Calculated properties

When PbSnI<sub>6</sub> in R3, No. 146 (under uniaxial strain of -1.6% in the [11-20] direction) is calculated with r²SCAN+D3(BJ), the unit cell dimension a is 7.635 angstrom, the c is 20.21 angstrom, the mass per unit volume is 5.369 g/cc, the mean NN distance is 2.929 angstrom, the min. I–1NN distance is 2.884 angstrom and the longest I–neighbour distance in the first coordination sphere is 3.243 angstrom.

When Ta2O5 in Cmmm is calculated with PBEsol, the unit cell dimension a is 3.845 angstrom, the b lattice parameter is 13.02 angstrom, the c is 3.866 angstrom, the mass per unit volume is 7.584 g/cc and the mean NN distance is 1.936 angstrom. Measurements on Ta2O5 (α, tetragonal) find a density of 8.53 g/cm³ (X-ray).

When HfZrV<sub>2</sub>Si<sub>2</sub>Ge<sub>2</sub> in Pmm2, No. 25 is calculated with PBEsol, the unit cell dimension a is 3.991 angstrom, the b lattice parameter is 13.39 angstrom, the c is 4.754 angstrom, the mass per unit volume is 7.489 g/cc, the mean NN distance is 2.623 angstrom and the min. Zr–1NN distance is 2.709 angstrom.

When Fe<sub>3</sub>Co<sub>3</sub>PtNi<sub>5</sub> in Pm, No. 6 (under uniaxial strain of +2.4% in the [001] direction) is calculated with PBEsol, the unit cell dimension a is 5.031 angstrom, the b lattice parameter is 3.465 angstrom, the c is 8.081 angstrom, the mass per unit volume is 10.37 g/cc, the mean NN distance is 2.445 angstrom and the min. Co–1NN distance is 2.396 angstrom.

We ran PBEsol on BaSrRu<sub>2</sub>O<sub>6</sub> in Imm2, No. 44 and found that its unit cell dimension a is 5.579 angstrom, its b lattice parameter is 7.893 angstrom, its c is 5.618 angstrom, its mass per unit volume is 7.022 g/cc and its mean NN distance is 2.104 angstrom.

When Al<sub>3</sub>V<sub>2</sub>As<sub>3</sub> in R32, No. 155 (FM) is calculated with PBEsol, the unit cell dimension a is 6.843 angstrom, the c is 9.058 angstrom, the mass per unit volume is 5.528 g/cc and the mean NN distance is 2.543 angstrom.

We ran PBE on ordered AlP<sub>0.5</sub>As<sub>0.5</sub> in Cm, No. 8 (biaxial ε<sub>∥</sub> = -0.8%, (001) plane) and found that its unit cell dimension a is 6.828 angstrom, its b lattice parameter is 11.83 angstrom, its c is 6.901 angstrom, its mass per unit volume is 3.025 g/cc, its mean NN distance is 2.400 angstrom and its min. P–1NN distance is 2.370 angstrom.

We ran PBEsol on Y<sub>2</sub>InGaO<sub>6</sub> in P-6m2, No. 187 (at p = 4 GPa) and found that its unit cell dimension a is 3.562 angstrom, its c is 11.70 angstrom, its mass per unit volume is 5.919 g/cc, its mean NN distance is 2.043 angstrom, its min. In–1NN distance is 2.057 angstrom and its longest In–neighbour distance in the first coordination sphere is 2.103 angstrom.

When ordered Ga<sub>0.25</sub>Al<sub>0.75</sub>N in Cm, No. 8 (biaxial ε<sub>∥</sub> = -1.5%, (001) plane) is calculated with PBEsol, the unit cell dimension a is 11.28 angstrom, the b lattice parameter is 3.083 angstrom, the c is 5.441 angstrom, the mass per unit volume is 4.093 g/cc, the mean NN distance is 1.884 angstrom and the min. N–1NN distance is 1.872 angstrom.

We ran PBEsol on Pb<sub>3</sub>HfNb<sub>2</sub>O<sub>9</sub> in Cmmm, No. 65 and found that its unit cell dimension a is 5.767 angstrom, its b lattice parameter is 17.16 angstrom, its c is 4.060 angstrom, its mass per unit volume is 9.339 g/cc, its mean NN distance is 2.182 angstrom and its min. Pb–1NN distance is 2.810 angstrom.

We ran PBEsol on LaIr<sub>3</sub> in R-3m, No. 166 (biaxial ε<sub>∥</sub> = -1.6%, (0001) plane) and found that its unit cell dimension a is 5.260 angstrom, its c is 26.69 angstrom, its mass per unit volume is 16.72 g/cc, its mean NN distance is 2.733 angstrom, its min. Ir–1NN distance is 2.607 angstrom and its longest Ir–neighbour distance in the first coordination sphere is 2.756 angstrom. As measured, unstrained LaIr3 (rhombohedral PuNi3 type, R-3m) has a = 5.32, c = 26.34 Å (hexagonal setting, diffraction).

When lead titanate (PbTiO<sub>3</sub>) in P4mm, No. 99 is calculated with PBEsol, the unit cell dimension a is 3.872 angstrom, the c is 4.176 angstrom, the mass per unit volume is 8.037 g/cc and the mean NN distance is 1.998 angstrom. As measured, PbTiO3 (P4mm) has a = 3.897 Å (tetragonal perovskite, ceramic, X-ray diffraction) and a density of 7.94 g/cm³ (tetragonal, calculated from crystal structure).

We ran PBEsol on ScBi<sub>2</sub>FeO<sub>6</sub> in R3, No. 146 (under uniaxial strain of -0.75% in the [0001] direction) (remark: not the ground state) and found that its unit cell dimension a is 5.648 angstrom, its c is 13.96 angstrom, its mass per unit volume is 7.938 g/cc, its mean NN distance is 2.056 angstrom, its min. Fe–1NN distance is 1.952 angstrom and its longest Fe–neighbour distance in the first coordination sphere is 2.138 angstrom.

When MnFePt<sub>6</sub> in I4/mmm, No. 139 is calculated with PBEsol, the unit cell dimension a is 5.468 angstrom, the c is 7.701 angstrom, the mass per unit volume is 18.48 g/cc and the mean NN distance is 2.728 angstrom.

When lanthanum tantalate (LaTaO<sub>4</sub>) in I-4m2, No. 119 (under uniaxial strain of +0.5% in the [110] direction) is calculated with PBEsol, the unit cell dimension a is 4.024 angstrom, the c is 11.88 angstrom, the mass per unit volume is 6.627 g/cc, the mean NN distance is 2.035 angstrom, the min. O–1NN distance is 1.971 angstrom and the longest O–neighbour distance in the first coordination sphere is 2.025 angstrom.

When Ba<sub>8</sub>Bi<sub>2</sub>AsP in Amm2, No. 38 is calculated with PBE, the unit cell dimension a is 7.444 angstrom, the b lattice parameter is 7.375 angstrom, the c is 18.55 angstrom, the mass per unit volume is 5.290 g/cc and the mean NN distance is 3.448 angstrom.

When platinum disulfide (PtS<sub>2</sub>) in P-3m1, No. 164 (biaxial ε<sub>∥</sub> = +1%, (0001) plane) is calculated with PBE+D3(BJ), the unit cell dimension a is 3.619 angstrom, the c is 4.578 angstrom, the mass per unit volume is 8.288 g/cc, the mean NN distance is 2.404 angstrom, the min. S–1NN distance is 2.404 angstrom and the longest S–neighbour distance in the first coordination sphere is 2.404 angstrom. Measurements on unstrained PtS2 (CdI2 type (C6), P-3m1) find a = 3.55, c = 5.03 Å. Measurements on unstrained PtS2 (hexagonal, P-3m1) find a density of 7.66 g/cm³ (powder).

When ReO3-type tungsten trioxide is calculated with PBE, the unit cell dimension a is 3.821 angstrom, the mass per unit volume is 6.899 g/cc and the mean NN distance is 1.911 angstrom. When it is measured, a = 3.772 Å (powder). When WO3 (P21/c) is measured, the density is 7.16 g/cm³.

We ran PBEsol on Ga5Al3N8 in P3m1 (+1% uniaxial strain along [1-100]) and found that its unit cell dimension a is 3.177 angstrom, its c is 20.43 angstrom, its mass per unit volume is 5.072 g/cc, its mean NN distance is 1.919 angstrom, its min. Al–1NN distance is 1.897 angstrom and its longest Al–neighbour distance in the first coordination sphere is 1.921 angstrom.

We ran PBE+D3(BJ) on In3GaSe2S2 in P3m1 (-2.4% biaxial strain in the (0001) plane) and found that its unit cell dimension a is 3.786 angstrom, its c is 16.49 angstrom, its mass per unit volume is 5.161 g/cc, its mean NN distance is 2.529 angstrom, its min. In–1NN distance is 2.513 angstrom and its longest In–neighbour distance in the first coordination sphere is 2.775 angstrom.

We ran PBE on high quartz (silica) and found that its unit cell dimension a is 5.131 angstrom, its c is 5.613 angstrom, its mass per unit volume is 2.339 g/cc, its mean NN distance is 1.632 angstrom and its shortest distance between silicon and a neighbouring atom is 1.632 angstrom. In experiments on it, a = 4.999, c = 5.459 Å (β-quartz) and the density is 2533 kg/m³ (β-quartz, high-temperature phase).

We ran r2SCAN on CaWO4 in I41/a (at 6 GPa) and found that its unit cell dimension a is 5.151 angstrom, its c is 11.05 angstrom, its mass per unit volume is 6.524 g/cc, its mean NN distance is 1.884 angstrom and its average of the 8 shortest interatomic distances from the Ca site is 2.391 angstrom. When CaWO4 (scheelite, I41/a) at ambient pressure is measured, a = 5.23, c = 11.35 Å and the density is 6.1 g/cm³ (synthetic).

When Ta<sub>2</sub>Mo<sub>2</sub>S<sub>7</sub>Se in P3m1, No. 156 (biaxial ε<sub>∥</sub> = -0.75%, (0001) plane) is calculated with PBE+D3(BJ), the unit cell dimension a is 3.219 angstrom, the c is 24.24 angstrom, the mass per unit volume is 6.545 g/cc, the mean NN distance is 2.439 angstrom, the min. Se–1NN distance is 2.525 angstrom and the longest Se–neighbour distance in the first coordination sphere is 2.525 angstrom.

We ran PBEsol on Cu<sub>2</sub>GaAl<sub>2</sub> in P3m1, No. 156 (at p = 4 GPa) and found that its unit cell dimension a is 4.054 angstrom, its c is 4.911 angstrom, its mass per unit volume is 5.957 g/cc, its mean NN distance is 2.422 angstrom, its min. Al–1NN distance is 2.417 angstrom and its longest Al–neighbour distance in the first coordination sphere is 2.915 angstrom.